Simulation summary

r2SCAN+rVV10 gives orthorhombic CoNi3Cu2In2 in Fmmm (remark: doubtful: the cell and its end members may not have kept one structure) a mixing energy relative to Ni2CuIn and Co2CuIn in the P4/mmm structure of 18.90 meV/atom. r2SCAN meta-GGA gives tetragonal YSi2TaS8 in I-4m2 a theoretical density of 3.765 g/cm^3, an average nearest-neighbor distance of 2.212 Å, a lattice parameter a of 8.360 Å, a cell parameter along the c axis of 7.350 Å and an average distance from the S site to its first coordination shell of 2.120 Å. r2SCAN meta-GGA predicts that monoclinic In2Al2N3As in Cm has a volume per atom of 16 Å^3/atom. HSE06 hybrid DFT gives tetragonal Nb3NiMo4 in P4/mmm (remark: without LO-TO splitting) a highest optical phonon frequency at Γ of 259 cm^-1. r2SCAN+SOC gives CsGdO2 in P63/mmc a largest atomic spin magnetic moment of 6.728 Bohr magnetons and a maximum on-site orbital magnetic moment (absolute value) of 0.002 Bohr magnetons. MACE-MPA-0 (machine-learned potential) predicts that full-Heusler TiCo2Sn has an E_form of -0.4 eV/atom. In the lab, it shows a formation enthalpy of -154 kJ/mol, or -0.398 eV/atom (powder, 298 K, high-temperature direct synthesis calorimetry). HSE06+BSE gives rhombohedral TlO3Br in R3m an electron–hole binding energy of the lowest direct excitonic state of 0.962 eV, a lowest dipole-allowed exciton energy of 4.370 eV and a refractive index n at 589 nm with electron-hole interaction of 2.146. Stillinger-Weber (force field) gives Cd2Hg3Te5 in R3m (-3% biaxial strain in the (0001) plane, other dimensions held) a wavenumber of the lowest-lying optical phonon at the Brillouin zone centre (negative if imaginary) of 23.53 cm^-1.